DFT results

Calculations on antifluorite Li2Te with MACE-MPA-0 (machine-learned potential) yield a cell volume per atom of 23.0 Å³ per atom. When it is measured, the volume is 22.93 Å³/atom (diffraction).

With MACE-MPA-0 (machine-learned potential), we obtain for Na3YBr6 (space group Fm-3m) a cell volume per atom of 36.1 Å³ per atom.

With BLYP, we obtain for ZrNbFe2 (space group Amm2) a cell volume per atom of 15.8 Å³ per atom.

With SevenNet-0+D3(BJ) (machine-learned potential), we obtain for CsLiTa2O6 (space group Fm-3m) (at p = 2.5 GPa) a cell volume per atom of 13.0 Å³ per atom.

Calculations on Sn3GeTe3Se (space group R3m) (-1% equibiaxial strain in (0001)) with DFT (r2SCAN) yield a cell volume per atom of 31.3 Å³ per atom.

Calculations on WNbS2Se2 (space group P3m1) (+3% equibiaxial strain in (0001)) with GFN1-xTB (tight binding) yield a cell volume per atom of 18.5 Å³ per atom.

Calculations on rock-salt NaBr (space group Fm-3m) (+2.4% equibiaxial strain in (001)) with PET-OMat-S+D3(BJ) (machine-learned potential) yield a cell volume per atom of 26.7 Å³ per atom. Experimentally, unstrained NaBr (Fm-3m) has a volume of 26.65 Å³/atom (305 K, diffraction).

Calculations on Bi4SSeTe4 (space group C2/m) (at p = 2 GPa) with PBE+D3(BJ) yield a cell volume per atom of 29.8 Å³ per atom.